First-principles data

Within MACE-MPA-0 (machine-learned potential), Au8O3S (P-42m) is found to have a bulk elastic modulus of 75 GPa.
hexagonal TaW2MoS8 (P-6m2, #187) was studied in GFN1-xTB (tight binding), where its bulk elastic modulus equals 60 GPa.
Within PET-OMAD-S (machine-learned potential), Y2Sc3N5 (C2/m) is found to have a bulk elastic modulus of 177 GPa.
rhombohedral CdBe4S3Se2 (R3m, #160) was studied in PET-MAD-S 1.6 (machine-learned potential), where its bulk elastic modulus equals 76 GPa.
monoclinic InAlO3 (Cm, #8) was studied in SevenNet-l3i5+D3(BJ) (machine-learned potential), where its bulk elastic modulus equals 113 GPa.
Within SevenNet-l3i5 (machine-learned potential), KLaSn2O6 (P4/mmm) is found to have a bulk elastic modulus of 147 GPa.
Within PBEsol, hexagonal NaSn2AsBr2 (P-6m2, #187) is found to have a bulk elastic modulus of 33 GPa.
Within PET-OMat-S (machine-learned potential), tetragonal PtGeSeTe (P4/mmm, #123) is found to have a bulk elastic modulus of 84 GPa.
Within PET-OMat-S (machine-learned potential), tetragonal LaPd2As2 (P4/mmm, #123) is found to have a bulk elastic modulus of 91 GPa.
Within PET-OMat-S (machine-learned potential), Li2AgTl (Fm-3m) is found to have a bulk elastic modulus of 35 GPa.
ZrO2 (P42/nmc) was studied in SevenNet-l3i5 (machine-learned potential), where its bulk elastic modulus equals 159 GPa. Experimentally, ZrO2 (P21/c) has a bulk modulus of 159 GPa (powder, 298 K, synchrotron X-ray diffraction under hydrostatic pressure).
Within r²SCAN, β-LiPb (Pm-3m, #221) is found to have a bulk elastic modulus of 36 GPa.